Calculated properties

[r2SCAN] ZrTaV4 [I212121]: density of states within about 0.4 eV of the Fermi level = 1.505 states/eV per atom, energy relative to the Pmma order = -0.188 meV/atom
[CAM-B3LYP] C₁₀H₂₄P₂O₄ [#12], at a pressure of 2 GPa: calculated smallest direct gap = 8.346 eV
[PBEsol] HZn₂PSe₅ [#2]: hole mass (harmonic mean over directions) = 0.624 m_e
[r2SCAN] CuLaBaS₂Se [#63], +3% biaxial strain in (100), no Poisson relaxation: calculated band gap = 1.5 eV
[HSE06] Ga₂As₂Se₃Te₃ [#10], uniaxial strain ε = -1% along [010]: density of states within about 0.2 eV of the Fermi level = 0.312 states/eV per atom
[r2SCAN] NbHf₂Sb [#40]: density = 11.71 g/cm³, mean distance to the nearest neighbour = 2.795 Å, lattice constant a = 5.479 Å, lattice constant b = 7.622 Å, lattice constant c = 7.766 Å, mean distance from the Hf site to its 14 nearest neighbours = 3.170 Å
[r2SCAN+SOC] NiAs-type BaO [P63/mmc], on the lattice of RaO: hole mass (harmonic mean over directions) = 0.931 m_e
[MACE-MPA-0 (machine-learned potential)] Pb3Zn3S2Se4 [Cm]: volume = 29 Å³ per atom
[r2SCAN] BaGe₂ [#164], at the lattice parameters of BaSi₂: density of states within about 0.2 eV of the Fermi level = 0.110 states/eV per atom
[HSE06] ZnPo [#216] (remark: without LO-TO splitting): highest zone-center phonon = 155 cm⁻¹
[LDA] In₅Ni [#51]: density of states within about 0.4 eV of the Fermi level = 0.428 states/eV per atom
[r2SCAN] MoZrHfN₂ [#8]: density of states within about 0.2 eV of the Fermi level = 0.249 states/eV per atom
[PET-OMat-S (machine-learned potential)] MoTiCSi [R3m]: volume = 13 Å³ per atom
[r2SCAN+D3(BJ)] C₄N₅S₃ [#2], at a pressure of 1 GPa: lattice constant a = 4.075 Å, lattice constant b = 8.271 Å, lattice constant c = 9.740 Å, density = 2.311 g/cm³, mean distance to the nearest neighbour = 1.427 Å, shortest distance from N to its first shell of neighbours = 1.322 Å; vs lab value: C4N5S3 (P-1): a = 4.446, b = 8.407, c = 9.671 Å (single crystal, 293 K, single-crystal X-ray diffraction, on the paper's own axes)
[PET-OMat-S+D3(BJ) (machine-learned potential)] Kr [#225]: shear modulus (Hill average) = 1.00 GPa, Young's modulus (Hill average) = 2.78 GPa, elastic constant C11 = 4.81 GPa, elastic constant C12 = 3.61 GPa, elastic constant C44 = 1.41 GPa, Poisson's ratio (Hill average) = 0.385
[WC] HfAl2Ga6 [P6/mmm]: calculated band gap = 0.0 eV